Crystal	Symmetry	System	experimental value	Functional	Remark	Theoretical band gap [eV]
CdBeSeTe	P3m1, #156	-	-	HSE	-	2.09
SiGe5N8	Pm, #6	+0.75% shear, axes [010] and [001]	-	HSE06@PBE	-	4.03
MoSSe	P-6m2	-1.6% biaxial strain in the (0001) plane	MoSSe (Janus 1H monolayer, P3m1): optical gap = 1.75 eV (monolayer, 77 K, photoluminescence)	GW (G0W0 from PBE)	doubtful	1.18
OsSnSe	Pmn2_1, #31	constrained to the OsSnS lattice	-	GW (G0W0 from PBE)	-	0.89
OsAl2	I4/mmm	+0.8% biaxial strain in the (001) plane	-	HSE06+D3(BJ)+SOC	doubtful: the step to a band edge, which was taken from another method's bands, may not hold here	1.06
LaYbTi2O6	P4/mmm	-	-	GGA-PBE	4f levels left out	0.00
MgTiO3	P4mm	-	MgTiO3 (R-3): band gap = 3.7 eV (298 K)	HSE	-	4.74
BaMgF4	Pmn2_1, #31	-	BaMgF4 (Cmc21): optical gap = 9.5 eV (absorption onset from transmission and excitation spectra)	HSE06@PBE	-	7.91
Na4Br3Cl	Pm-3m	-	-	LDA	-	4.28
Pb2TiSnO6	Amm2, #38	-	-	revPBE	-	2.26
Na3Cl2Br	P-6m2, #187	+3% biaxial strain in (0001), no Poisson relaxation	-	GW (G0W0 from PBE)	-	6.47
Sb2Se3	Pnma, #62	+1.5% strain along the [010] axis, no transverse cell relaxation	unstrained Sb2Se3 (Pnma): band gap = 1.2 eV (300 K)	HSE06@PBE	-	1.20
TaNbS2Se2	P-6m2, #187	-	-	GGA-PBEsol	-	0.00
Mg3Y2As4	P-43m	+1.5% biaxial strain in the (001) plane	-	HSE06@PBE	-	1.95
Hf2SiN4	Imma	-	-	r²SCAN	-	1.48
SrCaZr2O6	P4/mmm	-	-	HSE	-	4.91
Ba3Ti2PbO9	Cmmm, #65	-	-	HSEsol	-	2.73
ScAlO3	R3c, #161	under an applied pressure of 2.5 GPa	-	LDA	-	4.69
Rb2ZnCuCl6	P-3m1, #164	-	-	r²SCAN	-	0.00
SrCaMn2Bi4	P4mm	+2.4% uniaxial strain along [100]	-	GGA-PBEsol	not the ground state	0.00
MnZnO2	Cm, #8	-	-	GGA-PBE	-	0.00
CdZnSe2	P3m1	-	CdZnSe2 (alloy, F-43m): band gap = 2.1 eV (experimental value quoted from Adachi's 2009 compilation)	HSE06@PBE	-	1.45
vacancy-ordered double perovskite Cs2HfI6	-	-	-	GLLB-SC	-	3.64
Au4Pd5Sn3	P3m1, #156	-	-	PW91	-	0.00
MoWCO	P3m1, #156	-	-	GGA-PBE	-	0.00
InSbO2	R-3m, #166	-	-	GGA-PBEsol	-	0.00
BaPbZr2O6	Pmm2, #25	-	-	PBE0@PBE	-	5.59
Al2SiO5	C2/c	-	Al2SiO5 (Pnma): band gap = 9.1 eV (single crystal, XPS valence edge plus core-level electron energy loss onset)	GGA-PBE	-	6.01
GeSi3C4	P3m1, #156	(0001)-plane biaxial strain: +1.5%	-	MS2	-	2.29
Zr3Nb2C5	I4/mmm, #139	constrained to the Ta3Nb2C5 lattice	-	r²SCAN	-	0.00
HfZr2S6	-	2D sheet, uniaxial ΔL/L0 = +3% along the in-plane direction orthogonal to a shortest lattice vector	-	LDA	-	1.01
Mn2PI	R-3m	-	-	GGA-PBE	not the ground state	0.00